At the r2SCAN level, ScTi3Fe8 (space group P3m1) shows an atomic volume of 13.7 Å³ per atom. According to HSEsol, Al2Se3 (space group Cc) has an atomic volume of 24.3 Å³ per atom. According to PBE, Ce2Ag8Al9 (space group R-3m) has an atomic volume of 18.5 Å³ per atom. At the PBEsol level, LuPtAl2 (space group Cmcm) shows an atomic volume of 17.9 Å³ per atom. According to r2SCAN, K5Au4Se8Br (space group P4/m) has an atomic volume of 28.7 Å³ per atom. At the r2SCAN level, NaNbB3H (space group Cmcm) shows an atomic volume of 11.3 Å³ per atom. According to PBE, Ti6SnSb (space group Pm-3) has an atomic volume of 17.9 Å³ per atom. At the r²SCAN+U level, CaFeF6 (space group P-1) shows an atomic volume of 13.8 Å³ per atom. At the r²SCAN+U level, Tl3FeF6 (space group P21/c) shows an atomic volume of 18.4 Å³ per atom. According to PBEsol, TlV2Se2 (space group I4/mmm) has an atomic volume of 20.0 Å³ per atom. According to r²SCAN+U, CrWF6 (space group C2/m) has an atomic volume of 13.9 Å³ per atom. At the PBE level, SiO2 (space group Cmcm) shows an atomic volume of 9.5 Å³ per atom. Experimentally, SiO2 (P3221) has a volume of 12.56 Å³/atom (diffraction).